First-principles data

compound & symmetry & system & functional & remark & result & expt. \\
\hline
AuAg3 & P63/mmc & (0001) surface, 7.2 Å film & PW91 & doubtful & density of electronic states g(E) within roughly 0.2 eV on either side of the Fermi level 0.447 states/eV per atom & - \\
Ge2NbSi2W & - & thin (100)-oriented layer, thickness ≈ 12 Å, indices referred to the ordered cell & DFT-r2SCAN & - & electron work function 4.3 eV & - \\
CuNi2Ru2 & C2/m & (001) facet, film 16.1 angstroms in thickness & DFT-PBE & - & electron work function 5.0 eV & - \\
Cd3MgSSe2Te & Pm & - & MACE-MPA-0+D3(BJ) (machine-learned potential) & - & ΔH_mix relative to MgCd3Se2Te2 (Pm) and MgCd3Se2S2 (Pm) 6.545 meV/atom & - \\
rock-salt RbH & Fm-3m & (110) surface, 6.3 Å film & DFT-PBEsol & - & ionization potential (IP) 3.1 eV & - \\
beta-N4Si3 & P63/m & (0001) facet, film 7.3 angstroms in thickness & PET-MAD-S 1.6+D3(BJ) (machine-learned potential) & - & E_surf 3.2 J/m2 & N4Si3 (phase not stated): mean surface energy = 1.8 J/m² (powder, clean, not oxidised) \\
lonsdaleite (C) & P63/mmc & (0001) facet, 10.4-Å-thick slab passivated with hydrogen & PBE+D3 & - & ionization potential (IP) 3.1 eV & - \\
Fe3Co2Ni & P-3m1 & (11-20) surface, 8.0 Å film & DFT-PBEsol & - & density of electronic states g(E) within roughly 0.2 eV on either side of the Fermi level 0.864 states/eV per atom; spin polarization near the Fermi level -67.86 %; largest on-site spin moment 2.976 μB & - \\
Te2Zr & P-3m1 & isolated sheet, 3 monolayers & PBE+D3(BJ) & - & cleavage energy 0.6 J/m2 & - \\
HfGeO4 & Cmmm & neutral Ge-on-Hf antisite, 24-atom cell, from the pure elements & DFT-PBE & doubtful: the reference from which the result counts may be unsound & defect formation enthalpy ΔH_f 6.0 eV & - \\
oP10-B4Fe & - & (010) facet, film 5.3 angstroms in thickness & DFT-PBEsol & - & spin polarization near the Fermi level -28.31 % & - \\
O4Sb2Zn & P42/mbc & Cu_Zn defect, substituted fraction x = 1/4 & DFT-HSE06 & - & computed E_LUMO − E_HOMO 3.619 eV; total spin moment m_s of the cell 1 μB; largest on-site spin moment 0.747 μB & - \\
As4CdIn4Se & R3m & - & DFT-PBE & - & a 4.377 Å; c-axis length 53.66 Å; ρ 5.319 g/cm³; average nearest-neighbour interatomic distance 2.663 Å; average distance between In and its 4 nearest neighbours 2.677 Å & - \\
Li2MnCoAs2 & P-4m2 & Sn substituting for As, 25% Sn & RPBE & doubtful & density of electronic states g(E) within roughly 0.4 eV on either side of the Fermi level 0.483 states/eV per atom; spin polarization near the Fermi level 5.43 %; total spin moment m_s of the cell 3.492 μB; largest on-site spin moment 2.680 μB & - \\
S3Sb2 & C2/m & Bi_S defect (3-fold site), substituted fraction x = 1/18 & r2SCAN+rVV10 & doubtful: it includes the strain energy of another functional's geometry & substitutional energy 1.6 eV & - \\
gamma-Co2Zn11 & - & Vac_Zn⁰ defect (site 2 of 3), 26-atom supercell, Zn-rich conditions & MACE-MPA-0 (machine-learned potential) & - & defect formation enthalpy ΔH_f 0.4 eV & - \\
Li3PS4 & I-42m & (100) facet, film 11.1 angstroms in thickness & r2SCAN+rVV10 & - & electron affinity 3.4 eV & - \\
CdI2-type Te2Ti & - & isolated sheet, 3 monolayers & PBE+D3(BJ) & - & electron work function 4.8 eV & Te2Ti (1T-CdI2 type, P-3m1): work function = 5.5 eV ((001) face, very-low-energy electron diffraction) \\
δ-AuSn & - & Pd_Au defect, 25% Pd doping & DFT (LDA) & - & a 4.203 Å; c-axis length 5.539 Å; ⟨d_NN⟩ (dopant site, 8-fold coordination) 2.731 Å; atomic volume change ΔΩ/Ω_0 -3.888 % & - \\
Co2PdPtSi2 & P-4m2 & Cu_Co defect (site 2 of 2), 25% Cu doping & DFT-PBE & - & density of electronic states g(E) within roughly 0.4 eV on either side of the Fermi level 0.359 states/eV per atom & - \\
CuSn4 & Ccce & (110) facet, film 8.5 angstroms in thickness & DFT-PBEsol & - & electron work function 4.0 eV & - \\
In4AlP5 & R3m & - & PBE+D4 & - & elastic stiffness constant C13 38.70 GPa; elastic stiffness constant C33 131.6 GPa; elastic stiffness constant C44 29.43 GPa & - \\
In4Te3 & R-3m & (10-11) surface, 11.1 Å film & DFT (LDA) & doubtful: it includes the strain energy of another functional's geometry & E_surf 0.5 J/m2 & - \\
CoCu & P-6m2 & - & RPBE & - & density of electronic states g(E) within roughly 0.2 eV on either side of the Fermi level 0.949 states/eV per atom; Fermi velocity averaged over the Fermi surface 3.381 10⁵ m/s; spin polarization near the Fermi level -65.59 %; largest on-site spin moment 1.601 μB & - \\
rutile-type O2Si & - & (100) facet, film 16.9 angstroms in thickness & BKS (force field) & - & E_surf 3.0 J/m2 & O2Si (amorphous): mean surface energy = 0.259 J/m² (296 K, heat of solution) \\
F4FeMg & Cmmm & - & PET-OMat-S (machine-learned potential) & without LO-TO splitting & top zone-centre optical mode 482 cm⁻¹ & - \\
AlAsGaN & P3m1 & (11-20) facet, film 7.1 angstroms in thickness & DFT-r2SCAN & - & ionization potential (IP) 5.2 eV & - \\
SeTi & - & thin (001)-oriented layer, ~9 Å thick & DFT-PBE & - & computed VBM–CBM gap 0.0 eV & - \\
SnGe3S6Se2 & P1 & - & DFT-r2SCAN & - & average volume per atom 26 A^3/atom & - \\
rock-salt PbTe & Fm-3m & neutral Pb vacancy, 32-atom cell, Te-rich & DFT (LDA) & - & defect formation enthalpy ΔH_f 1.3 eV & - \\
fcc Ca & - & - & DFT-PBEsol & - & density of electronic states g(E) within roughly 0.2 eV on either side of the Fermi level 1.313 states/eV per atom; Fermi velocity averaged over the Fermi surface 3.835 10⁵ m/s & - \\
W2MoS6 & - & Bi substituting for W (site 1 of 2) in a sheet, 16.7% Bi & DFT (LDA) & doubtful: the moment doesn't fit the electron count, so bands are partly filled on this k-mesh & computed max. energy gap near E_F 0.235 eV; computed E_LUMO − E_HOMO 0.000 eV & - \\